Simulation summary

At the PBEsol level, GaNb2 in I4/mmm, tetragonal shows a 300 K lattice-scattering resistivity in the basal plane of 63.45 micro-ohm cm, a phonon contribution to the c-axis resistivity at 300 K of 25.73 micro-ohm cm, an EPC constant λ of 0.585 and an electronic MFP λe (T = 300 K) of 2.567 nm.
At the r2SCAN+D3(BJ) level, ZnIn2O4 in R3m shows a volume per atom of 12.9 Å³/atom.
At the PET-OMat-S (machine-learned potential) level, AsBeGeP in I2_12_12_1, orthorhombic shows a bulk modulus K of 75 GPa.
At the PBEsol level, Hf2Ta2CN2 in Imm2 shows a Debye characteristic temperature from elastic data of 459.4 K.
According to PET-OMat-S (machine-learned potential), Co3Ga4Mn in P4/mmm, tetragonal (uniaxially strained by +3% along [001], zero transverse strain) (remark: doubtful: it relaxed to a cell whose proportions differ from the given one's by over 8%; without LO-TO splitting) has a highest Γ-point phonon frequency of 232 cm⁻¹.
At the PBEsol level, CaP2Sn in I-42d, tetragonal (remark: doubtful) shows a static dielectric constant of 18.5.
At the LDA level, O4TaY in I-4m2, tetragonal shows a bulk modulus K of 181 GPa.
At the MACE-MPA-0+D3(BJ) (machine-learned potential) level, InK2O4Sc in P2/m, monoclinic (remark: without LO-TO splitting) shows a highest Γ-point phonon frequency of 500 cm⁻¹.
According to HSE06, ordered PtS1.5Se0.5 in Pm, monoclinic (remark: doubtful: it includes the strain energy of another functional's geometry) has an enthalpy of formation of -0.45 eV per atom.
At the r2SCAN+rVV10 level, BRu3V in Pm-3m, cubic shows an enthalpy of formation of -0.03 eV per atom.
According to PET-OMat-S (machine-learned potential), rutile O2Sn in P4_2/mnm, tetragonal (P = 5 GPa) has a volume per atom of 12.3 Å³/atom. Measurements on O2Sn (P42/mnm) at ambient pressure find a volume of 11.92 Å³/atom (diffraction).
At the LDA level, HgK2Se2 in I4/mmm, tetragonal shows a volume per atom of 34.3 Å³/atom.
At the r2SCAN+rVV10 level, CuHfPdPt in I-4m2, tetragonal shows an electronic DOS in a window of about ±0.2 eV centered on the Fermi energy of 0.343 states/eV per atom and a Fermi velocity averaged over the Fermi surface of 5.850 10⁵ m/s.
According to r2SCAN+D4, CdTe (uniaxial [110] strain of +3%) has a volume per atom of 35.1 Å³/atom. Measurements on unstrained CdTe (F-43m) find a volume of 34.01 Å³/atom (diffraction).
According to SevenNet-0 (machine-learned potential), F6HfKNa in P312, trigonal has a GH of 9.44 GPa, a polycrystalline Young's modulus (Hill) of 24.66 GPa, an elastic modulus C11 of 44.50 GPa, an elastic modulus C12 of 24.28 GPa, an elastic modulus C13 of 14.55 GPa and an elastic modulus C33 of 19.48 GPa.
According to PBEsol, Cd4SnTe5 in I4/mmm has an elastic modulus C33 of 102.3 GPa, an elastic modulus C44 of 19.50 GPa, an isotropic Poisson ratio (VRH) of 0.306, a polycrystalline longitudinal sound velocity of 3.458 km s⁻¹, a transverse acoustic velocity vT in polycrystalline form of 1.829 km s⁻¹ and a Debye characteristic temperature from elastic data of 201.1 K.
According to LDA, HfPtS6Sn in P3m1, trigonal has a calculated bandgap energy of 0.64 eV.
At the PBEsol level, AgPt4Sr in F-43m, cubic (remark: without LO-TO splitting) shows a highest Γ-point phonon frequency of 231 cm⁻¹.
According to N12, NiTaO4 in I-4m2 has an enthalpy of formation of -1.83 eV per atom.
At the LDA level, PbTa2 in I4/mmm, tetragonal ((110)-plane biaxial strain: -1.2%) shows a volume per atom of 18.9 Å³/atom.
At the r2SCAN+D4 level, ordered Mg0.4Zn0.6Te in I-4m2, tetragonal shows a volume per atom of 30.2 Å³/atom.
According to r2SCAN+SOC, PbSSeSn in R3m, rhombohedral has a volume per atom of 27.2 Å³/atom.
According to OFR2, BaCuO2SeSr in I4/mmm, tetragonal has an electronic DOS in a window of about ±0.4 eV centered on the Fermi energy of 0.331 states/eV per atom and a formation energy referenced to the P4/mmm phases of Ba2CuO2Se and Sr2CuO2Se of 13.41 meV atom⁻¹.
According to PBEsol, ordered PbSnSe0.5Te1.5 in R3m, rhombohedral has a lattice parameter a of 4.440 Å, a unit-cell edge length c of 43.51 Å, a density of 7.467 g/cm^3 and a mean NN distance of 3.113 Å.
At the DD-RSH-CAM level, Cl6InSeTl in I-4, tetragonal shows a calculated bandgap energy of 3.54 eV.
According to HISS, BrGaH in Immm, orthorhombic has a calculated bandgap energy of 3.08 eV.
At the PBEsol level, SrTiF6 in Fm-3m (remark: doubtful) shows an average electron effective mass of 4.87 mₑ.
According to WC, Ca3InO in Pm-3m, cubic (P = 6 GPa) has a volume per atom of 20.4 Å³/atom.
At the SevenNet-0 (machine-learned potential) level, CHf2Sn MAX phase shows a softest optical mode frequency at q = 0 (negative if unstable) of 36.29 cm⁻¹.
According to LDA, AgAuNi2 in P2/m, monoclinic has a volume per atom of 13.4 Å³/atom.
At the SevenNet-l3i5 (machine-learned potential) level, ordered Cd0.25Hg0.25Zn0.5Te in P-4m2, tetragonal shows a bulk modulus K of 39 GPa.
According to HISS, F4Tl2V in I4/mmm, tetragonal ((001)-plane biaxial strain: +1.6%) has a net spin moment of 0.43 Bohr magnetons per atom.